MACE-MPA-0 (machine-learned potential) run on Mn2Al2PbGe (P4mm, tetragonal) finished: bulk modulus = 74 GPa
PET-MAD-S 1.6 (machine-learned potential) run on WMoSi4 (Cmme) finished: bulk modulus = 196 GPa
DFT (PBE) run on zinc-blende CdSe (F-43m) finished: bulk modulus = 45 GPa; vs expt.: CdSe (P63mc): bulk modulus 55 GPa
MACE-MPA-0 (machine-learned potential) run on Cd6SSe3Te2 (P3m1, trigonal) finished: bulk modulus = 38 GPa
Stillinger-Weber (force field) run on CdHgZn2S4 (Pm, monoclinic) finished: bulk modulus = 83 GPa
MACE-MPA-0 (machine-learned potential) run on YAlO3 (R-3) finished: bulk modulus = 170 GPa; vs expt.: YAlO3 (Pnma): bulk modulus 192 GPa
PET-OMat-S (machine-learned potential) run on Mg6SbAs3 (R-3m, rhombohedral) finished: bulk modulus = 45 GPa
SevenNet-l3i5+D3(BJ) (machine-learned potential) run on MgCdZn2O4 (P3m1, trigonal) finished: bulk modulus = 120 GPa
MACE-MPA-0 (machine-learned potential) run on calcite-type ScBO3 finished: bulk modulus = 150 GPa; vs expt.: bulk modulus 166 GPa (synchrotron powder XRD in a diamond anvil cell at room temperature)
PET-OMAD-S (machine-learned potential) run on Cd2HgZn2SeS4 (Cm, monoclinic) finished: bulk modulus = 63 GPa
r2SCAN meta-GGA run on CaSn3S4 (Pm-3m, cubic) finished: bulk modulus = 59 GPa
MACE-MPA-0 (machine-learned potential) run on L10 AgAu (P4/mmm) finished: bulk modulus = 103 GPa
DFT-LDA run on CdZn5S5O (P3m1, trigonal) finished: bulk modulus = 86 GPa
PET-OMat-S (machine-learned potential) run on La4AlFe3O12 (Im-3m, cubic) finished: bulk modulus = 79 GPa
SevenNet-l3i5 (machine-learned potential) run on MgZnAl4Se8 (F-43m, cubic) finished: bulk modulus = 67 GPa
DFT (PBEsol) run on Zn5SeTe4 (I-4, tetragonal) finished: bulk modulus = 52 GPa
DFT (PBE) run on TiCu2Al (P4mm, tetragonal) finished: bulk modulus = 126 GPa
DFT (PBEsol) run on InAlO3 (Cc, monoclinic) finished: bulk modulus = 89 GPa
PET-OMat-S (machine-learned potential) run on OsRuP4 (P21/c) finished: bulk modulus = 196 GPa
PET-MAD-S 1.6+D3(BJ) (machine-learned potential) run on Hf3ZrSSe7 (Cm, monoclinic) finished: bulk modulus = 33 GPa
PET-OMAD-S (machine-learned potential) run on Ba3Pb2Ge7 (C2/m, monoclinic) finished: bulk modulus = 38 GPa
PET-OMat-S (machine-learned potential) run on InGaAl2P3As (Pmm2, orthorhombic) finished: bulk modulus = 71 GPa
DFT (PBEsol) run on In2GaAsSb2 (P3m1, trigonal) finished: bulk modulus = 49 GPa
PET-MAD-S 1.6 (machine-learned potential) run on Mg2SeS (Cm, monoclinic) finished: bulk modulus = 52 GPa